DFT (PBEsol) run on O3-KCrS2, biaxially strained by -2.4% in the (0001) plane finished: atomic volume = 19 Å³/atom; vs lab value: unstrained KCrS2 (R-3m): volume = 19.99 Å³/atom (diffraction)
r2SCAN meta-GGA run on CdS (P3m1), biaxially strained by -3% in the (0001) plane finished: atomic volume = 25 Å³/atom; vs lab value: unstrained CdS (F-43m): volume = 24.81 Å³/atom (diffraction)
GFN1-xTB (tight binding) run on In2Al3P5 (Imm2), biaxially strained by +1% in the (100) plane finished: atomic volume = 24 Å³/atom
SevenNet-0 (machine-learned potential) run on Li2TaNbO6 (R3), biaxially strained by +1% in the (0001) plane finished: atomic volume = 11 Å³/atom
DFT (PBEsol) run on TiSiO4 (P2) finished: atomic volume = 16 Å³/atom
rigid-ion Morse (force field) run on BaAl2ZrO6 (R32), 4 GPa finished: atomic volume = 11 Å³/atom
DFT-LDA run on SiGe (P63/mmc) finished: atomic volume = 17 Å³/atom
PET-MAD-S 1.6+D3(BJ) (machine-learned potential) run on demicheleite-(Cl) (BiSCl), [010] axis strained uniaxially by +3% finished: atomic volume = 26 Å³/atom; vs lab value: unstrained BiSCl (Pnma): volume = 25.79 Å³/atom (diffraction)
DFT (PBEsol) run on CaZnBiF (P-6m2), 6 GPa finished: atomic volume = 27 Å³/atom
PET-OMAD-S (machine-learned potential) run on HfGeSi2O8 (Pm), biaxially strained by -1.5% in the (010) plane finished: atomic volume = 9 Å³/atom
r2SCAN meta-GGA run on Co2InSb (P21), +0.75% uniaxial strain along [001] finished: atomic volume = 15 Å³/atom
MEAM (force field) run on Al (Fm-3m), -2.4% biaxial strain in the (110) plane finished: atomic volume = 16 Å³/atom; vs lab value: unstrained Al (Fm-3m): volume = 16.60 Å³/atom (diffraction)
DFT (PBE) run on WCoSi (Pnma) finished: atomic volume = 13 Å³/atom
PBEsol+D3 run on cubic Ba2BiSbO6, biaxially strained by +1.2% in the (001) plane finished: atomic volume = 16 Å³/atom; vs lab value: unstrained Ba2BiSbO6 (Fm-3m): volume = 15.79 Å³/atom (diffraction)
r2SCAN meta-GGA run on Ca3CdO4 (Cmmm), [100] axis strained uniaxially by -1.5% finished: atomic volume = 14 Å³/atom
DFT (PBE) run on W2ReO9 (Cmmm) finished: atomic volume = 14 Å³/atom
DFT (PBE) run on cementite (Fe3C), [001] axis strained uniaxially by +1% finished: atomic volume = 10 Å³/atom; vs lab value: unstrained Fe3C (Pnma): volume = 9.69 Å³/atom (240 K, diffraction)
DFT (PBEsol) run on MnRuP2 (P21/m), biaxially strained by -1.5% in the (100) plane finished: atomic volume = 12 Å³/atom
MEAM (force field) run on MgAl3 (Cmmm), biaxially strained by +1.5% in the (001) plane finished: atomic volume = 18 Å³/atom
r2SCAN meta-GGA run on CoTiAl (F-43m) finished: atomic volume = 16 Å³/atom
PET-MAD-S 1.6 (machine-learned potential) run on hP12-WB2 (P63/mmc), -1% biaxial strain in the (10-10) plane finished: atomic volume = 9 Å³/atom; vs lab value: unstrained WB2 (P63/mmc): volume = 8.91 Å³/atom (diffraction)
PBE+U run on Cu2FCl (P4/mmm), at 4 GPa finished: atomic volume = 13 Å³/atom
DFT-LDA run on GaSc6InN8 (C2/m) finished: atomic volume = 11 Å³/atom
GFN1-xTB (tight binding) run on NbW7 (Im-3m) finished: atomic volume = 17 Å³/atom
optB88-vdW run on Pd4AuAgSn4 (Pm) finished: atomic volume = 21 Å³/atom
DFT (PBE) run on VP2O7 (P21) finished: atomic volume = 13 Å³/atom; vs lab value: volume = 12.38 Å³/atom (diffraction)
DFT (PBEsol) run on B2 CoAl (Pm-3m) finished: atomic volume = 11 Å³/atom
MACE-MPA-0 (machine-learned potential) run on TiMoCu (F-43m) finished: atomic volume = 18 Å³/atom
DFT (PBE) run on K3NiSi4 (Pmmn) finished: atomic volume = 28 Å³/atom
PET-OMAD-S (machine-learned potential) run on Ni3Sb (P63/mmc), biaxially strained by +1.5% in the (0001) plane finished: atomic volume = 13 Å³/atom; vs lab value: unstrained Ni3Sb (Pmmn): volume = 13.02 Å³/atom (diffraction)
DFT (PBE) run on NbZrO4 (P-4m2), biaxially strained by +1% in the (100) plane finished: atomic volume = 11 Å³/atom
MACE-MPA-0 (machine-learned potential) run on Ba2YInSe5 (Cmc21) finished: atomic volume = 31 Å³/atom; vs lab value: volume = 29.37 Å³/atom (153 K, diffraction)